Simulation summary

Within MACE-MPA-0 (machine-learned potential), a neutral P vacancy defect (Vac_P) (next to 3 Ca and 6 Li) in trigonal CaLiP (space group P31m, #157) (27-atom cell, from the pure elements) is found to have a formation energy of 3.76 eV.
Sb replacing S (Sb_S) (site 2 of 3) in trigonal ordered CdS0.75Te0.25 (space group P3m1, #156) (1 in 12) was studied in HSE06, where its computed widest gap near the Fermi level equals 0.850 eV and its computed gap between filled and empty levels equals 0.000 eV.
Bi replacing W (Bi_W) in 2H-WSe2 (1 in 8) was studied in HSE06, where its largest spin moment on one atom equals 0.262 μB.
Within PBE, a sheet of WSTe (space group P-3m1) (5 layers) (remark: doubtful) is found to have an ionization energy of 4.94 eV.
the (001) orthorhombic-II ZrO2 surface (9.7 Å film) was studied in PBE0@PBE, where its computed smallest direct gap equals 6.212 eV. In the lab, bulk ZrO2 (monoclinic, P21/c) shows a smallest direct gap of 5.3 eV (electron energy loss spectroscopy).
Cd replacing In (Cd_In) in CuPt-ordered In0.5Ga0.5P (1 in 7) was studied in PBE, where its lattice constant a equals 4.035 Å, its lattice constant c equals 20.04 Å, its mean distance from the doped site to its 4 nearest neighbours equals 2.531 Å and its change in volume per atom equals -0.380 %.
A 2D slab of SnCdCl4 was studied in HSE06@PBE, where its ionization energy equals 7.45 eV.
Within revPBE+D3(BJ), a 2D slab of 2H epsilon-GaSe (4 layers) is found to have an electron affinity of 3.93 eV. As measured, GaSe (phase not stated) has an electron affinity of 3.35 eV.
Within PBEsol, hexagonal HgS (space group P6_3mc, #186) (remark: doubtful) is found to have a formation energy of -0.17 eV per atom. Measurements on HgS (P3121) find a formation enthalpy of -58.2 kJ/mol (298 K, red form).
Within SevenNet-l3i5 (machine-learned potential), Ba2BiPbO6 (space group C2/m) is found to have a formation energy of -1.77 eV per atom.
Within RPBE, Ga substituting for Al in CaAl2Si2 (space group P-3m1) (25% Ga) is found to have a density of states within about 0.4 eV of the Fermi level of 0.146 states/eV per atom.
Within rSCAN, the (110) zinc blende MgTe surface (11.5 Å film) (remark: doubtful: it includes the strain energy of another functional's geometry) is found to have a surface energy of 0.37 J/m².